DFT results

1. AuF2 (Immm): r2SCAN+D3(BJ) volume 15.7 Å³ per atom
2. Sc2NiPd (P4/mmm), 2 + 2 superlattice: SevenNet-l3i5 (machine-learned potential) volume 17.1 Å³ per atom
3. 3R beta-CuCNS: HSE volume 17.9 Å³ per atom [measured: CuCNS (Pbca): volume 16.53 Å³/atom (diffraction)]
4. HfAuIn (F-43m): HSE12 volume 21.9 Å³ per atom
5. CrMoP₂ (P-6m2), 2/2 SL: HSEsol volume 12.7 Å³ per atom
6. 4Hb-TaS2 (P63/mmc): rVV10 volume 19.8 Å³ per atom [measured: TaS2 (Fmm2): volume 35.06 Å³/atom (diffraction)]
7. SrMgO₄ (C2): HSE volume 12.3 Å³ per atom
8. LaLuO₃ (P2/c), 2/2 SL: GGA-PBEsol volume 14.2 Å³ per atom
9. TaVCo2Ni2Si6 (Pm), 2 + 2 superlattice: GGA-PBEsol volume 13.4 Å³ per atom
10. ScTaN₂ (R3m): r²SCAN volume 10.9 Å³ per atom
11. Mn (Im-3m): LDA volume 10.1 Å³ per atom [measured: Mn (I-43m): volume 12.20 Å³/atom (diffraction)]
12. WBC (P2/c), 2/2 SL: r²SCAN volume 9.0 Å³ per atom